Simulation summary

Ta3WMo4Ru4Pt4 (Immm, orthorhombic) / SevenNet-0 (machine-learned potential) / shear modulus (VRH average) 49.71 GPa / Hill-averaged Young's modulus 140.2 GPa / maximum zone-centre phonon frequency ω_max of the modelled cell 178.8 cm-1 / alloy formation enthalpy from the Pmmm parent compounds WMoRuPt and TaMoRuPt 4.099 meV/atom / Poisson's ratio (Voigt–Reuss–Hill average) 0.410 / polycrystalline longitudinal elastic wave velocity vl 4.636 km/s
VNi6Si (P4/mmm, tetragonal) / HSE06 / shear modulus (VRH average) 105.2 GPa / Hill-averaged Young's modulus 274.6 GPa / single-crystal elastic constant C11 336.1 GPa / single-crystal elastic constant C12 179.1 GPa / single-crystal elastic constant C13 191.1 GPa / single-crystal elastic constant C33 324.8 GPa
Pd10Pb2BiSb (I4/mmm, tetragonal) / MACE-MPA-0 (machine-learned potential) / shear modulus (VRH average) 30.17 GPa / Hill-averaged Young's modulus 83.02 GPa / maximum zone-centre phonon frequency ω_max of the modelled cell 190.7 cm-1 / alloy formation enthalpy from the P4/mmm parent compounds Pd5PbSb and Pd5PbBi 6.474 meV/atom / Poisson's ratio (Voigt–Reuss–Hill average) 0.376 / polycrystalline longitudinal elastic wave velocity vl 3.639 km/s
MgZn6Ga2 (Immm) / SevenNet-0 (machine-learned potential) / shear modulus (VRH average) 9.59 GPa / Hill-averaged Young's modulus 27.23 GPa / Poisson's ratio (Voigt–Reuss–Hill average) 0.420 / polycrystalline longitudinal elastic wave velocity vl 3.398 km/s / aggregate shear-wave velocity VS 1.259 km/s / θD from elastic constants 165.6 K
ScIrSn (P-62m) / PET-MAD-S 1.6 (machine-learned potential) / shear modulus (VRH average) 58.25 GPa / Hill-averaged Young's modulus 151.5 GPa / single-crystal elastic constant C11 239.9 GPa / single-crystal elastic constant C12 107.7 GPa / single-crystal elastic constant C13 103.7 GPa / single-crystal elastic constant C33 118.7 GPa
Ca4PbTe5 (I4/mmm, tetragonal) / PET-MAD-S 1.6 (machine-learned potential) / shear modulus (VRH average) 25.18 GPa / Hill-averaged Young's modulus 62.60 GPa / single-crystal elastic constant C11 73.34 GPa / single-crystal elastic constant C12 35.18 GPa / single-crystal elastic constant C13 14.08 GPa / single-crystal elastic constant C33 92.19 GPa
SnPb5SeS5 (Pm, monoclinic) / PET-OMat-S (machine-learned potential) / shear modulus (VRH average) 19.81 GPa / Hill-averaged Young's modulus 51.04 GPa / maximum zone-centre phonon frequency ω_max of the modelled cell 220.5 cm-1 / Poisson's ratio (Voigt–Reuss–Hill average) 0.288 / polycrystalline longitudinal elastic wave velocity vl 3.074 km/s / aggregate shear-wave velocity VS 1.676 km/s
Ni8ZnSi2 (Immm) / MACE-MPA-0 (machine-learned potential) / shear modulus (VRH average) 68.42 GPa / Hill-averaged Young's modulus 181.9 GPa / Poisson's ratio (Voigt–Reuss–Hill average) 0.329 / polycrystalline longitudinal elastic wave velocity vl 5.851 km/s / aggregate shear-wave velocity VS 2.952 km/s / θD from elastic constants 438.3 K
SnPbGe10S2Se10 (Cm, monoclinic) / PET-OMAD-S (machine-learned potential) / shear modulus (VRH average) 24.99 GPa / Hill-averaged Young's modulus 63.43 GPa / maximum zone-centre phonon frequency ω_max of the modelled cell 228.3 cm-1 / alloy formation enthalpy from the Pm parent compounds SnGe5SSe5 and PbGe5SSe5 0.432 meV/atom / Poisson's ratio (Voigt–Reuss–Hill average) 0.269 / polycrystalline longitudinal elastic wave velocity vl 3.679 km/s
Cs2Rb2Na4SeS3 (I4mm, tetragonal) / MACE-MPA-0 (machine-learned potential) / shear modulus (VRH average) 11.35 GPa / Hill-averaged Young's modulus 29.06 GPa / maximum zone-centre phonon frequency ω_max of the modelled cell 210.3 cm-1 / alloy formation enthalpy from the P4mm parent compounds CsRbNa2S2 and CsRbNa2Se2 1.824 meV/atom / Poisson's ratio (Voigt–Reuss–Hill average) 0.280 / polycrystalline longitudinal elastic wave velocity vl 3.431 km/s
Fe2Pt5Ni3 (P4/mmm, tetragonal) / EAM (force field) / shear modulus (VRH average) 55.02 GPa / Hill-averaged Young's modulus 151.9 GPa / single-crystal elastic constant C11 308.1 GPa / single-crystal elastic constant C12 152.4 GPa / single-crystal elastic constant C13 195.5 GPa / single-crystal elastic constant C33 222.1 GPa
W3Si5Ge (C2, monoclinic) / PET-OMAD-S (machine-learned potential) / shear modulus (VRH average) 131.3 GPa / Hill-averaged Young's modulus 326.2 GPa / maximum zone-centre phonon frequency ω_max of the modelled cell 405.8 cm-1 / alloy formation enthalpy from the P6222 parent compounds WSi2 and WGe2 13.30 meV/atom / Poisson's ratio (Voigt–Reuss–Hill average) 0.242 / polycrystalline longitudinal elastic wave velocity vl 6.099 km/s
chalcopyrite AgGaSe2 (I-42d) / SOGGA / shear modulus (VRH average) 17.55 GPa / Hill-averaged Young's modulus 48.16 GPa / single-crystal elastic constant C11 81.33 GPa / single-crystal elastic constant C12 56.46 GPa / single-crystal elastic constant C13 54.57 GPa / single-crystal elastic constant C33 72.54 GPa [experiment: C11 = 80.1 GPa (inelastic neutron scattering), C12 = 51.6 GPa (inelastic neutron scattering), C13 = 52.6 GPa (inelastic neutron scattering), C33 = 70.7 GPa (inelastic neutron scattering)]
Ag3GeS4 (Pmn2_1, orthorhombic) / PET-MAD-S 1.6 (machine-learned potential) / shear modulus (VRH average) 7.41 GPa / Hill-averaged Young's modulus 21.12 GPa / Poisson's ratio (Voigt–Reuss–Hill average) 0.425 / polycrystalline longitudinal elastic wave velocity vl 3.429 km/s / aggregate shear-wave velocity VS 1.235 km/s / θD from elastic constants 148.1 K
GaAl4N5 (I4/m, tetragonal) / PBEsol / shear modulus (VRH average) 207.4 GPa / Hill-averaged Young's modulus 490.5 GPa / single-crystal elastic constant C11 483.4 GPa / single-crystal elastic constant C12 114.9 GPa / single-crystal elastic constant C13 172.6 GPa
PdNi5Te8 (F-43m) / MACE-MPA-0 (machine-learned potential) / shear modulus (VRH average) 25.61 GPa / Hill-averaged Young's modulus 68.93 GPa / single-crystal elastic constant C11 103.7 GPa / single-crystal elastic constant C12 59.96 GPa / single-crystal elastic constant C44 28.46 GPa / maximum zone-centre phonon frequency ω_max of the modelled cell 213.6 cm-1